As2Ba2MnNNi in P1, #1, uud state by HISS -> magnetic moment 0.10 μB per atom
VPd5Si in P4/mmm, on the lattice of TiPd5Si by r2SCAN+D3(BJ)-ATM -> magnetic moment 0.23 μB per atom
Co5Mo2Rh in Amm2, #38 by HSE03 -> magnetic moment 0.81 μB per atom
Co3Fe3Pt2 in Fmmm, #69 by r2SCAN (remark: doubtful: it relaxed to a cell whose proportions differ from the given one's by over 8%) -> magnetic moment 1.95 μB per atom
AgCr3O8 in C2/m, #12 by r2SCAN -> magnetic moment 0.25 μB per atom
Cu2FeNi9 in P4/mmm, #123, under uniaxial strain of +1.2% in the [001] direction by r2SCAN -> magnetic moment 0.72 μB per atom
Co2Pt7 in Fmmm, #69 by PBEsol+SOC -> magnetic moment 0.65 μB per atom
Co2Ni3Pt5 in C2/m, #12 by r2SCAN -> magnetic moment 0.87 μB per atom
Al5Mn2Re in Amm2, #38 by AM05 -> magnetic moment 0.60 μB per atom
cubic perovskite FeO3Sr, +2% (001) biaxial strain by rSCAN -> magnetic moment 0.79 μB per atom; vs lab value: unstrained FeO3Sr (Pm-3m): saturation moment per atom 0.7 μB (in a saturating field, 4 K, pulsed-field magnetization along [111])
Co3Ga2Ni3 in Pmmm, #47, +2.4% (001) biaxial strain by PBEsol -> magnetic moment 0.61 μB per atom
HfIrMnRh in F-43m, #216 by LDA -> magnetic moment 1.18 μB per atom
CoCu2Pt2 in P-3m1, #164, under uniaxial strain of +1.2% in the [0001] direction by OFR2 -> magnetic moment 0.44 μB per atom
AmP in R-3m, #166 by PBEsol (remark: not the ground state) -> magnetic moment 0.00 μB per atom
BaO6RuSrTi in F-43m, #216, under uniaxial strain of +1.5% in the [111] direction by MS-PBEl -> magnetic moment 0.20 μB per atom
Al2CoPt in P21, #4 by mBEEF -> magnetic moment 0.26 μB per atom
C2Cr2Hf in R-3m, #166, at the lattice parameters of HfW2C2 by r2SCAN -> magnetic moment 0.98 μB per atom
ScFe2Ga4 in I4/mmm, at 8 GPa by MS1 -> magnetic moment 0.51 μB per atom
CuHf4Mn in P4/mmm, #123 by AM05 -> magnetic moment 0.08 μB per atom
Fe2Ni3Pd2 in C2/m, #12, +1.6% (001) biaxial strain by PBEsol -> magnetic moment 1.18 μB per atom
Sr2RuAlSe6 in Fm-3m by PBEsol+SOC -> magnetic moment 0.16 μB per atom
CrCsH6MgRb in P3m1, #156, AFM, alternating (10-11) planes by PBEsol -> magnetic moment 0.00 μB per atom
Co2NiTa in I-4m2, #119 by HISS -> magnetic moment 0.67 μB per atom
CoPt7 in Fm-3m, #225, +2% (001) biaxial strain by PBEsol (remark: doubtful) -> magnetic moment 0.48 μB per atom